First-principles data

tetragonal CuFeO₂ in P4₂/mmc by HSE -> volume 14.3 Å³/atom; vs experimental value: CuFeO2 (R-3m): volume 11.41 Å³/atom (diffraction)
Zn2Ti3O8 in P21/c by r²SCAN -> electronic permittivity by r2SCAN 4.32
monoclinic As₂O₅ in C2/c by r²SCAN+rVV10 -> energy of formation -1.20 eV/atom; vs experimental value: As2O5 (P212121): formation enthalpy -921 kJ/mol (298 K)
rhombohedral Sc₂AlN₃ in R3m by r²SCAN -> volume 11.4 Å³/atom
tetragonal Cr₃Nb₂WO₁₂ in I4₁md by r²SCAN+U -> bulk modulus 230 GPa
MnFeVO5 in Cmc21 by r²SCAN+U -> density 3.82 g/cm³, energy above competing phases 58 meV/atom
orthorhombic LiMnN in Pmn2₁ by DFT-LDA -> bulk modulus 128 GPa
monoclinic C₂SO₄F₄ in P2₁/c by r²SCAN+rVV10 -> energy of formation -1.44 eV/atom
orthorhombic CsSb(102) surface in P2₁2₁2₁ by r²SCAN+rVV10 -> surface energy 0.32 J/m2
tetragonal PdAu(213) surface in I4₁/amd by r²SCAN -> surface energy 1.46 J/m2
trigonal CaFe₈In₄V₂O₂₄ in P-3m1 by r²SCAN+U -> largest atomic moment 3.85 μB, magnetisation 0.00 T, lead of parallel spins over the best other order -192 meV per magnetic atom
tetragonal PbCrO₄ in I4₁/amd by r²SCAN+rVV10 -> net moment 0.00 μB/atom
monoclinic MgGeBi₂ in P2/m by r²SCAN+rVV10 -> net moment 0.00 μB/atom
BiMnSiO5 in C2/c by r²SCAN -> density 6.47 g/cm³, energy above competing phases 28 meV/atom, cohesive energy 5.25 eV/atom
orthorhombic Cr₄BO₈ in Pnma by r²SCAN+U -> volume 9.3 Å³/atom
triclinic Na₃La₉Gd₄Ru₄I₂₀ in P1 by r²SCAN -> density 5.29 g/cm³, energy above competing phases 64 meV/atom, cohesive energy 3.95 eV/atom
tetragonal Cu₂BeO₃ in P-4m2 by r²SCAN+U -> calculated band gap 1.12 eV
tetragonal La₂NbAg in P4/nmm by r²SCAN (remark: the magnetic order is undecided) -> largest atomic moment 0.30 μB, magnetisation 0.14 T, size of the spin polarisation at Fermi level 13 %, lead of parallel spins over the best other order 0.0 meV per magnetic atom
monoclinic BiCd₃Br₃ in Pm by r²SCAN+rVV10 -> energy of formation -0.57 eV/atom
monoclinic Ir₂VO₇ in P2₁/c by r²SCAN+rVV10 (remark: the magnetic order is undecided) -> largest atomic moment 0.56 μB, magnetisation 0.00 T, size of the spin polarisation at Fermi level 0.00 %, lead of parallel spins over the best other order -3 meV per magnetic atom
Ca2TiF6 in I4/mmm by r²SCAN+U -> volume 12.7 Å³/atom
monoclinic CuO in P2₁/c by r²SCAN+U -> calculated least direct gap 1.08 eV
CuSc2TeO6 in Pnma by r²SCAN+rVV10 -> largest atomic moment 0.57 μB, magnetisation 0.00 T, lead of parallel spins over the best other order -48 meV per magnetic atom
MgSc2S4 in C2/m by r²SCAN -> volume 20.6 Å³/atom; vs experimental value: MgSc2S4 (Fd-3m): volume 21.43 Å³/atom (diffraction)
monoclinic BaSc₂O₄ in C2/c by r²SCAN -> net moment 0.00 μB/atom
monoclinic La₂Ag₂MgSe₅ in C2/m by r²SCAN+rVV10 -> net moment 0.00 μB/atom
Ti3O5 in Cmc21, double counting: following, bands: r2scan, kelvin: 600 by r²SCAN+DMFT at 600 K, paramagnetic -> paramagnet's largest lasting local moment along one axis by DMFT 0.94 μB, largest instantaneous local moment along one axis by DMFT 1.34 μB
orthorhombic Y₂Fe₄SnGe₃ in Amm2, double counting: fixed, bands: pbesol, kelvin: 600 by PBEsol+DMFT at 600 K with a fixed double counting, paramagnetic -> paramagnet's gap by DMFT 0.0 eV, mass enhancement by DMFT 3.10, electronic heat capacity coefficient γ by DMFT, per formula unit 90.1 mJ/(mol K²), paramagnet's largest lasting local moment along one axis by DMFT 1.54 μB, largest instantaneous local moment along one axis by DMFT 2.23 μB
hexagonal CsRbAg₂(NO₃)₂F₂(11-22) surface in P-6m2 by r²SCAN -> surface energy 0.24 J/m2
ScNbOSe3 in C2/m by r²SCAN+rVV10 -> volume 18.3 Å³/atom
hexagonal BaCdPF in P6₃mc by r²SCAN -> volume 24.3 Å³/atom
cubic K₂SiF₆ in Fm-3m by HSE -> calculated least direct gap 10.16 eV; vs experimental value: optical gap 9.6 eV (powder, 7.3 K, exciton peak in synchrotron VUV luminescence excitation spectrum)